Computed values

Q: What does r²SCAN+rVV10 shifted to the HSE06 gap give for CsYSnCl$_6$ (space group P312, trigonal)?
A: The RI (long-wavelength limit) is 1.75, the high-frequency dielectric constant is 3.06, the index of refraction at 589 nm is 1.80, the Δn (long-wavelength limit) is 0.044, the double refraction for 589 nm light is 0.053 and the Abbe value is 23.

Q: What does HSE06 hybrid DFT give for β-TeO$_2$ (space group Pbca, orthorhombic)?
A: The computed smallest direct gap is 3.87 eV, the computed E$_g$^SOC is 3.75 eV and the computed spin-orbit-corrected direct band-gap energy is 3.81 eV.
Measurements on it find an optical gap of 3.7 eV (optical absorption).